| Crystal | Symmetry | System | experiment | Theory | Remark | V/N [Å3/atom] |
|---|---|---|---|---|---|---|
| ordered In0.2Al0.8P0.4As0.6 | No. 160 | -1% uniaxial strain along [0001] | - | GFN1-xTB (tight binding) | - | 22.3 |
| TaVO5 | No. 10 | at 5 GPa | TaVO5 (Pnma) at ambient pressure: volume = 16.19 Å³/atom (diffraction) | vdW-DF-cx | - | 11.9 |
| 4H-Au | - | -0.75% uniaxial strain along [0001] | unstrained Au (Fm-3m): volume = 16.96 Å³/atom (diffraction) | PET-MAD-S 1.6 (machine-learned potential) | - | 17.8 |
| PbSiO3 | No. 221 | - | PbSiO3 (P2/c): volume = 14.93 Å³/atom (diffraction) | GGA-PBEsol | - | 10.2 |
| ordered Ge0.25Si0.75 | No. 160 | +2% biaxial strain in the (0001) plane | - | r²SCAN | - | 21.4 |
| ordered CsTlI1.5Cl1.5 | No. 160 | +1% biaxial strain in the (0001) plane | - | GGA-PBEsol | - | 40.2 |
| ordered Ru2Ge0.5Si0.5 | No. 187 | - | - | MACE-MPA-0 (machine-learned potential) | - | 13.7 |
| SrAu5 | P6/mmm | - | volume = 21.10 Å³/atom (diffraction) | PET-OMat-S (machine-learned potential) | - | 21.9 |
| MoCo2B4 | No. 71 | -3% biaxial strain in the (010) plane | unstrained MoCo2B4 (Immm): volume = 8.34 Å³/atom (diffraction) | PET-MAD-S 1.6 (machine-learned potential) | - | 7.7 |
| Zr2TiVSi4 | No. 47 | at 2.5 GPa | - | PET-MAD-S 1.6 (machine-learned potential) | doubtful: the cells may differ in a second way, such as a distortion that only some of them made, so their differences needn't come from the stated change | 15.8 |
| LaScAl2O6 | No. 121 | - | - | SevenNet-0 (machine-learned potential) | - | 10.4 |
| L12 AgAu3 | No. 221 | +1% biaxial strain in the (001) plane | - | BLYP | - | 19.8 |
| WTaTe4 | No. 164 | - | - | LDA | - | 24.8 |
| Ag3AuIn4N4I4 | No. 5 | -1.2% uniaxial strain along [010] | - | GGA-PBE | - | 25.0 |
| ScCo3B2 | P6/mmm | -0.75% biaxial strain in the (11-20) plane | unstrained ScCo3B2 (P6/mmm): volume = 10.23 Å³/atom (diffraction) | PET-MAD-S 1.6 (machine-learned potential) | - | 9.9 |
| Ga2AlP3 | No. 119 | -1.6% biaxial strain in the (001) plane | - | PET-MAD-S 1.6 (machine-learned potential) | - | 20.0 |